First-principles data

Task: estimate the HSEsol result for Ba3RuN3 in P63/m.
Answer: density of states within about 0.4 eV of the Fermi energy 0.606 states/eV per atom

Task: estimate the mBEEF result for the Sb_Bi defect in NbBiBa2O6 in C2/m, monoclinic (1 out of 4).
Answer: computed widest band gap in the vicinity of the Fermi level 2.520 eV and computed E_gap (HOMO-LUMO) 2.520 eV
Experiment gives NbBiBa2O6 (double perovskite, R-3) a band gap of 2.8 eV (film, 300 K, UV-vis-NIR absorption).